{"formula": "lanthanum yttrium tantalum oxide LaYTa2O8", "sg": "P2", "case": "(001) in-plane biaxial strain of +1.6%", "xc": "GGA-PBE", "first-shell Ta bond distance (max.) [Å]": 2.231, "ε_zz (z normal to the (001) plane) [%]": -1.085}
{"formula": "Tl", "sg": "P63/mmc", "xc": "GGA-PBEsol", "ρλ along the c-axis [10⁻¹⁶ Ω m²]": 8.677}
{"formula": "grattarolaite (Fe3PO7)", "case": "-2.25% biaxial (0001) strain at constant perpendicular cell length", "xc": "GGA-PBE", "remark": "not the ground state", "magnetization M [μB per atom]": 1.36}
{"formula": "CdI2", "case": "sheet", "xc": "HSEsol", "IP [eV]": 7.00}
{"formula": "PbGeO4", "sg": "I41md", "xc": "MACE-MPA-0 (machine-learned potential)", "average volume per atom [A^3/atom]": 12.3}
{"formula": "intermetallic Ni2Cu3Al3", "sg": "C2/m", "xc": "PET-OMat-S (machine-learned potential)", "remark": "without LO-TO splitting", "highest Γ-point phonon frequency [1/cm]": 373}
{"formula": "Cd2Sn4S3Se3", "sg": "P2/m", "case": "+1% biaxial strain in the (100) plane", "xc": "PET-OMAD-S (machine-learned potential)", "energy relative to the unstrained structure [meV/atom]": 1.107, "mean in-plane stress σ_∥ (positive = tensile) [GPa]": 0.747}
{"formula": "tin vanadium sulfide SnV2S6", "case": "sheet, at the lattice parameters of SnPt2S6", "xc": "GGA-PBEsol", "highest spin magnetic moment among all atomic sites [μ_B]": 0.543}
{"formula": "intermetallic Lu6Cr6Mn17", "sg": "Fm-3m", "xc": "GGA-PBE", "formation energy [eV/atom]": 0.01}
{"formula": "gold gallium sulfide AuGaS2", "sg": "P4/nmm", "xc": "PBE+D3(BJ)", "formation energy [eV/atom]": -0.32}
{"formula": "γ-TeO2", "sg": "P212121", "case": "+2.4% uniaxial strain along [100]", "xc": "GGA-PBE", "cell length a [Å]": 4.584, "unit-cell edge length b [Å]": 5.106, "lattice parameter c [Å]": 8.799, "density [g/cm3]": 5.147, "mean nearest-neighbour (NN) spacing [Å]": 1.898, "minimum first-shell distance around Te [Å]": 1.882, "lab value": "TeO2 (P212121): a = 4.351, b = 4.898, c = 8.576 Å (diffraction, on the paper's own axes); unstrained TeO2 (phase not stated): density = 5.91 g/cm³ (one of two forms listed, form not named)"}
{"formula": "Ge2SiP3", "case": "sheet, biaxially strained in plane by +3%", "xc": "PBE+D3(BJ)", "EA [eV]": 4.25}